cubic CoTiF6 in Fm-3m, in the CoZrF6 lattice by GGA-PBEsol -> spin polarisation near the Fermi level -100 %, largest single-site spin moment (m_max) 2.624 Bohr magnetons
CdMnSeTe in Cm by GGA-PBE (remark: doubtful: it includes the strain energy of another functional's geometry) -> enthalpy of formation -0.38 eV per atom
monoclinic SrMgTe4 in P21/c by PBE0@PBE -> calculated electronic band gap 2.70 eV
InGa2AlP4 in Pm, +2% uniaxial strain along [001] by DFT-LDA -> conduction-band effective mass 0.18 mₑ
hexagonal CsF (cesium fluoride) in P63/mmc by PBE+SOC -> polycrystalline shear modulus in the Voigt-Reuss-Hill approximation 4.18 GPa, isotropic Young's modulus in the Voigt–Reuss–Hill (VRH) scheme 11.68 GPa, ΔE relative to the B1 phase 37.23 meV/atom, polycrystalline Poisson's ratio ν (Hill average) 0.398; vs lab value: CsF (Fm-3m): Poisson's ratio = 0.318 (Voigt-Reuss-Hill average of Haussühl's measured elastic constants); CsF (NaCl structure, Fm-3m): shear modulus = 9.61 GPa (polycrystal, 298 K, Voigt-Reuss-Hill average of single-crystal constants, from single-crystal elastic constants), Young's modulus = 25.41 GPa (polycrystal, 298 K, Voigt-Reuss-Hill average of single-crystal constants, from single-crystal elastic constants)
tetragonal Ba2YCu3O8 in P4/mmm, external pressure of 2 GPa by MACE-MPA-0 (machine-learned potential) -> volume 12.7 Å³ per atom
trigonal SnSi2C3 in P3m1 by GGA-PBEsol -> volume 12.5 Å³ per atom
orthorhombic CsSrCl3 (cesium strontium chloride) in Cmcm, under biaxial strain of +1.5% in the (100) plane, other dimensions fixed by PBEsol+D3(BJ) (remark: doubtful: it relaxed to a cell whose proportions differ from the given one's by over 8%) -> calculated Eg (direct) 5.432 eV
monoclinic CoPt3Ge2Si2 in Pm by PET-OMat-S (machine-learned potential) -> bulk modulus B0 154 GPa
orthorhombic W2GeSiO8 in Pmmm by GGA-PBEsol -> D_calc 8.173 g cm⁻³, nearest-neighbor distance averaged over all atoms 1.862 Å, cell parameter a 2.747 Å, lattice parameter b 6.554 Å, lattice parameter c 6.730 Å, average distance from the W site to its 6 nearest neighbors 1.996 Å
PBr3 in P63, -0.5% biaxial strain in the (0001) plane by r²SCAN+D3(BJ) -> E(ε) − E(0) 0.080 meV/atom, mean in-plane stress (negative in compression) -0.053 GPa
SnCO4 in I-4, -2.4% biaxial strain in the (001) plane by GGA-PBE -> static dielectric constant ε0 7.5
1T-platinum ditelluride, under biaxial strain of +2% in the (10-10) plane, other dimensions fixed by r²SCAN+rVV10 -> mean density of states in a window of roughly ±0.2 eV centred on EF 0.393 states/eV per atom
PbGeCO in R3m by GGA-PBE -> enthalpy of formation 0.32 eV per atom
NbPtS4, sheet, +1.2% biaxial strain in its plane by GGA-PBE -> E(ε) − E(0) 2.157 meV/atom, mean normal membrane stress (tension positive) 0.912 N/m
orthorhombic ScTaAl2As2 in F222 by PET-OMAD-S (machine-learned potential) -> minimum optical phonon frequency ω_min at the Γ point (imaginary modes negative) 104.3 cm⁻¹